DFT results

cubic Laves phase HfMo2 by LAK → mean atomic volume 18.6 Å³ per atom; vs experimental value: volume 18.13 Å³/atom (diffraction)
Mn3O4 (I41/amd) by optB86b-vdW → Mn spin magnetic moment m_s 3.70 μ_B; vs experimental value: ordered moment 3.17 μB (hausmannite, for Mn, 29 K, octahedral B' site)
Sr2Si5N8 (Pmn21) by HSE06 hybrid DFT → calculated E_g^dir 4.53 eV; vs experimental value: optical gap 4.4 eV (approximate, reflection spectrum)
rocksalt KBr by revPBE+D3 → rigidity modulus μ of the isotropic aggregate 7.73 GPa, polycrystalline Young's modulus E 19.7 GPa, ν (polycrystalline) 0.272, c11 37.5 GPa, c12 2.8 GPa, c13 2.8 GPa; vs experimental value: shear modulus 7.83 GPa (rock salt, 298 K, Hill average of single-crystal constants, ultrasonic pulse), Young's modulus 26.9 GPa (cubic, single crystal), Poisson's ratio 0.3 (rocksalt), C11 34.68 GPa (cubic, single crystal, 298 K), C12 5.8 GPa (adiabatic)
SbSBr (Pnma) by HSE06 hybrid DFT → lattice parameter along the a axis 8.611 angstrom, b lattice parameter 3.960 angstrom, c-axis lattice parameter 10.231 angstrom; vs experimental value: a = 8.2, b = 3.95, c = 9.7 Å (diffraction, on the paper's own axes)
Ni2MnIn (Fm-3m) by HSE06 hybrid DFT → net magnetization 1.50 μB per atom; vs experimental value: saturation moment per atom 1.085 μB (low-temperature magnetization)
reedmergnerite (NaSi3BO8) by r²SCAN+rVV10 → E_coh 6.34 eV atom⁻¹
kesterite-type Cu2ZnSnS4 by GGA-PBEsol → mean atomic volume 19.4 Å³ per atom; vs experimental value: volume 20.02 Å³/atom (293 K, diffraction)
SrAl2O4 (P21), on the r2SCAN structure by B3LYP → calculated bandgap energy 6.35 eV; vs experimental value: optical gap 6.5 eV (onset of fundamental absorption in VUV spectra)
RbCuZrSe3 (Cmcm) by GGA-PBEsol → formation energy per atom -1.14 eV atom⁻¹
delta-CsPbI3 (Pnma) by r2SCAN meta-GGA → lattice parameter along the a axis 10.671 angstrom, b lattice parameter 4.848 angstrom, c-axis lattice parameter 18.014 angstrom; vs experimental value: a = 8.864, b = 12.484, c = 8.578 Å (295 K, diffraction, on the paper's own axes)
LiF (Fm-3m) by RPBE → ion-clamped dielectric constant 2.01; vs experimental value: electronic permittivity 1.92 (rock salt)